{"formula": "Ba2YNbO6", "sg": "Fm-3m", "xc": "HSE06@PBE", "theoretical minimum direct band gap [eV]": 4.913, "experiment": "band gap = 3.8 eV (powder, diffuse reflectance)"}
{"formula": "C8H4N2Se2", "sg": "P2_1/c", "case": "on the lattice of C8H4N2S2", "xc": "r²SCAN+D3(BJ)", "theoretical minimum direct band gap [eV]": 2.881}
{"formula": "ilmenite-type ZnTiO3", "sg": "R-3", "case": "+3% biaxial strain in the (0001) plane, other dimensions held", "xc": "HSEsol", "theoretical minimum direct band gap [eV]": 4.691, "experiment": "unstrained ZnTiO3 (R-3): band gap = 3.06 eV"}
{"formula": "In2Al4As3P3", "sg": "P3m1", "xc": "hybrid DFT (HSE06)", "theoretical minimum direct band gap [eV]": 1.872}
{"formula": "KAg2SbCl6", "sg": "R3", "xc": "M06-HF", "theoretical minimum direct band gap [eV]": 9.093}
{"formula": "Ca3YNP2", "sg": "Immm", "case": "-1.5% uniaxial strain along [001]", "xc": "hybrid DFT (HSE06)", "theoretical minimum direct band gap [eV]": 1.691}
{"formula": "cubic Cu3N", "xc": "DFT (PBEsol)", "remark": "doubtful: the gap is so narrow that the bands may be crossed or inverted", "theoretical minimum direct band gap [eV]": 0.617, "experiment": "Cu3N (Pm-3m): smallest direct gap = 1.79 eV (direct Tauc gap, N-rich film sputtered in pure N2 at 3.5 Pa, surface oxidised, transmission)"}
{"formula": "MgBeGe2P4", "sg": "I-4", "xc": "hybrid DFT (HSE06)", "theoretical minimum direct band gap [eV]": 2.018, "harmonic average of the effective mass of holes over crystal directions [m_0]": 0.321}